compound	symmetry	case	method	remark	result	lab value
fluorite-type AuIn₂	-	-	PET-OMat-S (machine-learned potential)	-	V/N 24.5 Å³/atom	volume = 22.91 Å³/atom (diffraction)
hexagonal MgZnO₂	P6̄m2	-	PBEsol	-	length of lattice vector a 3.472 Å; lattice parameter c 4.281 Å; ρ_calc 4.522 g/cm³; nearest-neighbor distance averaged over all atoms 2.004 Å; shortest center-to-vertex distance in the Mg coordination polyhedron 2.004 Å; longest Mg–neighbour distance in the first coordination sphere 2.141 Å	-
AlN	-	-	PBE0	-	calculated minimum direct band gap 6.274 eV	band gap = 6.23 eV (wurtzite, direct)
rock-salt TiC	-	+0.8% biaxial strain in the (110) plane	PBEsol	-	minimum optical phonon frequency ω_min at the Γ point (imaginary modes negative) 519.2 1/cm; electron-phonon mass enhancement parameter λ 0.200; conduction-electron mean free path at 300 K 21.21 nm	-
L12 NbRh₃	-	-	PBEsol	-	electron-phonon mass enhancement parameter λ 0.241; conduction-electron mean free path at 300 K 13.36 nm	-
NaCl-type CaSe	-	-3% biaxial strain in the (001) plane, other dimensions held	PET-MAD-S 1.6 (machine-learned potential)	-	total energy per atom referenced to zero strain 21.51 meV/atom; direction-averaged in-plane stress σ_ip (positive for tension) -4.737 GPa	-
tetragonal BaPbF₄	P4/mmm	-	PBEsol	-	compression modulus 70 GPa	-
3C-SiC	-	+1% biaxial strain in the (001) plane	PBE+D3(BJ)	doubtful: the result may have an error that comes from the set-up or the analysis	conduction-band effective mass 0.29 m_e	unstrained SiC (3C, F-43m): electron mass = 0.32 m_e (conductivity)
cubic Mo₃Ni	Pm3̄m	-	PBE	-	ΔE_f 0.10 eV atom⁻¹	-
B2 AuZn	Pm3̄m	at 5 GPa	CHGNet 0.3.0 (machine-learned potential)	without LO-TO splitting	highest phonon wavenumber at q = 0 (without LO–TO splitting) 119 1/cm	-
cubic TiNbMoRu	F4̄3m	-	r2SCAN	without LO-TO splitting	highest phonon wavenumber at q = 0 (without LO–TO splitting) 265 1/cm	-
tetragonal BaCaS₂	P4/mmm	-	PET-OMAD-S (machine-learned potential)	-	aggregate shear-wave velocity V_S 2.889 km/s; θ_D^el 315.5 K	-
rhombohedral SnGeSSe	R3m	-1.5% biaxial strain in the (0001) plane	PBEsol	-	length of lattice vector a 3.919 Å; lattice parameter c 20.27 Å; ρ_calc 5.586 g/cm³; nearest-neighbor distance averaged over all atoms 2.705 Å; shortest center-to-vertex distance in the Sn coordination polyhedron 2.733 Å; longest Sn–neighbour distance in the first coordination sphere 3.079 Å	-
tetragonal SrCu₂Se₂	I4/mmm	-	optB88-vdW	-	calculated minimum direct band gap 0.880 eV	-
tetragonal RuCoSi₂	P4/mmm	-	AM05	-	V/N 11.3 Å³/atom	-
fluorite-type SrCl₂	-	-	PBEsol	-	isotropic Poisson ratio (VRH) 0.326; longitudinal wave velocity of the polycrystalline aggregate 4.268 km/s; aggregate shear-wave velocity V_S 2.170 km/s; θ_D^el 240.0 K	Poisson's ratio = 0.327 (fluorite, single crystal, 298 K, isotropic Hill average from single-crystal elastic constants, Brillouin scattering), longitudinal speed of sound = 4.122 km/s (fluorite), transverse speed of sound = 2.178 km/s (fluorite, 300 K, Hill average from single-crystal constants, resonance), Debye temperature = 236.7 K (fluorite, single crystal, 298 K, from elastic constants, isotropic Hill average from single-crystal elastic constants, Brillouin scattering)
tetragonal ScInN₂	P4/mmm	-	PBEsol	-	calculated minimum direct band gap 0.953 eV	-
cubic BaF₂	-	-	PBEsol	-	ρ_calc 5.053 g/cm³; nearest-neighbor distance averaged over all atoms 2.655 Å; length of lattice vector a 6.131 Å; average distance from the Ba site to its 8 nearest neighbors 2.655 Å	density = 4.893 g/cm³ (cubic, 298 K), a = 6.19 Å
2H-MoSSe	P6₃mc	+1% biaxial strain in the (0001) plane	HSE06@PBE	-	calculated minimum direct band gap 1.915 eV	-
trigonal InAlPSb	P3m1	-	PBEsol	-	ρ_calc 4.493 g/cm³; nearest-neighbor distance averaged over all atoms 2.492 Å; length of lattice vector a 4.248 Å; lattice parameter c 6.967 Å; average distance from the P site to its 4 nearest neighbors 2.532 Å	-
B2 CoAl	-	-	PBEsol	-	compression modulus 194 GPa	bulk modulus = 162 GPa
rhombohedral Al₂PAs	R3̄m	-	PBEsol	-	V/N 17.0 Å³/atom	-
hexagonal YGa₂	P6/mmm	-	PBE	-	density of electronic states g(E) within roughly 0.2 eV on either side of the Fermi level 0.416 states/eV per atom; average v_F 6.367 10⁵ m/s	-
c-BAs	-	+1.5% biaxial strain in the (001) plane	PBEsol	-	compression modulus 128 GPa	unstrained BAs (zinc blende, F-43m): bulk modulus = 148 GPa